DFT results

4H-SiC (P63mc), started as P63mc (form 1)
functional: GW (G0W0@PBE)
calculated band-gap energy: 3.12 eV
observed: band gap = 3.2 eV (4H, 298 K)

Al3AsNP (P3m1), constrained to the Ga3NPAs lattice
functional: HSE03
calculated band-gap energy: 0.00 eV

Ni-Al compound NiAl2 (P-3m1), uniaxial [0001] strain of -2.4%
functional: rev-vdW-DF2
calculated band-gap energy: 0.00 eV

lanthanum lutetium oxide LaLuO3 (P3m1)
functional: GW (G0W0@PBE)
remark: doubtful
calculated band-gap energy: 4.58 eV
observed: LaLuO3 (Pnma): optical gap = 5.6 eV (at an unstated temperature, on a single crystal)

strontium titanium tin oxide Sr2TiSnO6 (Fm-3m)
functional: r2SCAN0
calculated band-gap energy: 5.99 eV

PtNiGe2 (P21/m), -1% biaxial strain in the (001) plane
functional: GGA-PBE
calculated band-gap energy: 0.00 eV

CO6Si2 (C2), uniaxial [010] strain of +1%
functional: r²SCAN
calculated band-gap energy: 6.77 eV

Li6Hf2Se7 (C2/c)
functional: GGA-PBE
calculated band-gap energy: 1.56 eV

Ge3N4 (P31c), +2% biaxial strain in the (10-10) plane
functional: GGA-PBEsol
calculated band-gap energy: 1.98 eV

ordered MoS0.5Se1.5 (P-3m1), P-3m1 ordered phase, 5% dissimilar pairs
functional: PBE+D2
calculated band-gap energy: 0.41 eV

ordered MoSSe0.5Te0.5 (P3m1), +1% isotropic strain within the (0001) plane
functional: PBE0
calculated band-gap energy: 1.29 eV

cubic perovskite O3PbSn, optimized from Pm-3m input geometry
functional: GW (G0W0@PBE)
calculated band-gap energy: 2.22 eV
observed: O3PbSn (Fd-3m): band gap = 2.8 eV (powder, UV-vis diffuse reflectance)